DFT results

At the HSE06+D3 level, O1-NiO2 (P-3m1) shows an effective mass of electrons of 0.85 m0.
According to PBEsol, alpha-trilithium nitride ((0001) plane strained biaxially by +2%) (remark: without LO-TO splitting) has a top zone-centre optical mode of 689 cm-1.
According to TASK, O4 Pb2 Ti1 (I4/mmm, tetragonal) (in the unit cell of Ca₂TiO₄) has a calculated E_g (direct) of 1.652 eV.
According to optPBE-vdW, Ag3 N1 O4 (P4̄3m, cubic) (remark: without LO-TO splitting) has a top zone-centre optical mode of 772 cm-1.
According to r2SCAN+D3(BJ), Zr3S3Se2Te (P3m1) (remark: doubtful: it includes the strain energy of another functional's geometry) has an E_f of -1.46 eV/atom.
At the TASK level, Al2 Ge4 Mn6 Sc1 (P6̄m2, hexagonal) (spins antiparallel between neighbouring (101̄1) planes) shows a density of states within about 0.4 eV of the Fermi energy of 0.539 states/eV per atom and a largest local spin magnetic moment μ_spin of 3.008 μB.
At the evGW0@PBEsol level, Pb5 Se6 Zn1 (C2/m, monoclinic) shows a calculated E_g (direct) of 0.900 eV.
At the r2SCAN+D3(BJ) level, C₁₀H₈Br₂Fe (P2₁, monoclinic) (at a pressure of 1 GPa) shows a lowest optical-branch frequency at the BZ center (negative for an imaginary mode) of 35.93 cm-1.
According to r2SCAN, As1 Ga1 In2 P2 (Immm, orthorhombic) (at a pressure of 20 GPa) has a volume per atom of 17.1 Å³ per atom.
According to rVV10, cadmium diiodide (R3̄m, rhombohedral) has a calculated band-gap energy of 2.03 eV. Experiment gives CdI2 (P63mc) a band gap of 3.2 eV (an indirect gap, at an unstated temperature, by optical absorption, on a single crystal).
At the r2SCAN+SOC level, Ba1 Pb6 Zn1 (P4/mmm, tetragonal) shows a density of states within about 0.2 eV of the Fermi energy of 0.386 states/eV per atom.
At the r2SCAN+rVV10 level, Nb1 Se4 Zr1 (P2/m, monoclinic) shows an E_f of -1.23 eV/atom.
According to PBEsol, CdPtF6 (P-31c) has an effective mass of electrons of 1.60 m0.
According to PBEsol, O2 Rb1 Sm1 (R3̄m, rhombohedral) (+1.5% axial strain along [0001] at fixed cross-section) has an average nearest-neighbor distance of 2.502 angstrom, a smallest first-neighbour distance of samarium of 2.356 angstrom and a first-shell Sm bond distance (max.) of 2.356 angstrom.
At the MACE-MPA-0 (machine-learned potential) level, In1 S5 Sc1 Te1 (P1, triclinic) shows a polycrystalline shear modulus in the Voigt-Reuss-Hill approximation of 7.80 GPa, a Hill-averaged Young's modulus of 18.96 GPa, a Hill-averaged Poisson ratio of 0.216, a polycrystalline longitudinal elastic wave velocity v_l of 2.646 km s⁻¹, a speed of sound (shear waves, polycrystal) of 1.592 km s⁻¹ and a Θ_D (elastic) of 168.3 K.
According to SOGGA, Ni3AuS (Pm-3m) has a bulk modulus B_0 of 168 GPa.